Al1 Cr4 Fe2 Ga1 (Pmmn) by PET-OMAD-S (machine-learned potential) → atomic volume 11.3 A^3/atom
Ag4 Bi1 In1 (F$\bar{4}$3m) by SevenNet-l3i5 (machine-learned potential) → atomic volume 21.4 A^3/atom
In1 Pd2 Zn1 (Fm$\bar{3}$m) by r2SCAN meta-GGA → atomic volume 15.8 A^3/atom
Cd2 O8 Si1 Sn2 (C2/m), at p = 5 GPa by r2SCAN meta-GGA → atomic volume 12.3 A^3/atom
Ge1 Se2 Sn1 (Pmn2$_{1}$) by r2SCAN+rVV10 → atomic volume 25.4 A^3/atom
Ge1 La4 P1 Te2 (Imma), Imma site ordering, fraction of unlike pairs = 62% by MACE-MPA-0 (machine-learned potential) → atomic volume 31.6 A^3/atom
ScZrBi (I4/mmm), -3% biaxial strain in the (110) plane by r2SCAN meta-GGA → atomic volume 23.4 A^3/atom
Ba1 Ge3 O4 (P$\bar{6}$2c), under biaxial strain of +0.8% in the (10$\bar{1}$0) plane by r2SCAN meta-GGA → atomic volume 17.1 A^3/atom
C2 N4 Si1 (Pn$\bar{3}$m) by SCAN+rVV10 → atomic volume 20.8 A^3/atom
Ba2 O6 Tl1 V1 (R$\bar{3}$) by PET-OMAD-S (machine-learned potential) → atomic volume 13.8 A^3/atom
Ni3 Pd1 S4 (P$\bar{4}$3m) by DFT (PBEsol) → atomic volume 15.5 A^3/atom
C4 Hf1 Si3 (P$\bar{4}$3m), Imm2 site ordering, fraction of unlike pairs = 50% by HSE06 hybrid DFT → atomic volume 11.6 A^3/atom
Al2 As5 Ga5 Sb2 (R3m), +1.5% strain applied along the [0001] axis by SG4 → atomic volume 24.5 A^3/atom
Ag1 In1 S2 (R$\bar{3}$m), at p = 16 GPa by vdW-DF2 → atomic volume 18.7 A^3/atom [experimental value: Ag1 In1 S2 (R-3m) at ambient pressure: volume = 19.76 Å³/atom (diffraction)]
Mo3 S2 Te4 (P3m1), at p = 4.5 GPa by vdW-DF-cx → atomic volume 21.5 A^3/atom
Ba1 In2 O4 (P2$_{1}$/m), under biaxial strain of +1.6% in the (100) plane by SevenNet-0 (machine-learned potential) → atomic volume 16.7 A^3/atom [experimental value: unstrained Ba1 In2 O4 (P21/c): volume = 14.68 Å³/atom (diffraction)]
Ni2SiO4 (Fd-3m), -0.5% uniaxial strain along [111] by rigid-ion Morse (force field) → atomic volume 9.4 A^3/atom [experimental value: unstrained Ni2SiO4 (Fd-3m): volume = 9.30 Å³/atom (293 K, diffraction)]
C6 Ge1 Si5 Sn2 (R3m), at p = 7.5 GPa by DFT (PBEsol) → atomic volume 12.5 A^3/atom
As1 Bi1 La1 Lu1 (R3m), under biaxial strain of +3% in the (0001) plane by PET-OMAD-S (machine-learned potential) → atomic volume 29.2 A^3/atom
Al11 Ho2 Nd1 Ni1 (Imm2) by DFT (PBE) → atomic volume 19.3 A^3/atom
L21 MnCo$_{2}$Sn by MACE-MPA-0 (machine-learned potential) → atomic volume 13.4 A^3/atom [experimental value: volume = 13.57 Å³/atom (diffraction)]
NbTi4N5 (I4/mmm) by r2SCAN meta-GGA → atomic volume 9.8 A^3/atom
Ge1 O8 Sc1 Si1 Ta1 (I$\bar{4}$m2), under biaxial strain of +2.4% in the (001) plane by PET-MAD-S 1.6 (machine-learned potential) → atomic volume 11.2 A^3/atom
N2 Si1 (Pa$\bar{3}$), under biaxial strain of -1.2% in the (001) plane by GFN1-xTB (tight binding) → atomic volume 7.5 A^3/atom
Pt3 V2 (I4/mmm) by BEEF-vdW → atomic volume 14.7 A^3/atom
Ca1 N1 Ni1 (P4/mmm), -1.6% strain applied along the [001] axis by DFT (PBEsol) → atomic volume 14.4 A^3/atom [experimental value: unstrained Ca1 N1 Ni1 (P42/mmc): volume = 14.98 Å³/atom (diffraction)]
C2 Fe1 Sc2 (C2/m) by DFT (PBEsol) → atomic volume 12.7 A^3/atom
Ce2 In2 La1 (Imm2), -0.8% strain applied along the [100] axis by PET-OMat-S (machine-learned potential) → atomic volume 30.4 A^3/atom
As1 Ni1 Zn1 (F$\bar{4}$3m) by WC → atomic volume 14.7 A^3/atom
Sn3CGe2 (Imm2), at 6 GPa by PET-OMAD-S (machine-learned potential) → atomic volume 21.9 A^3/atom
BaSrBiSbO6 (F-43m) by PET-MAD-S 1.6 (machine-learned potential) → atomic volume 15.5 A^3/atom
Bi1 Sb1 Tl2 (R3m) by PET-OMat-S (machine-learned potential) → atomic volume 41.1 A^3/atom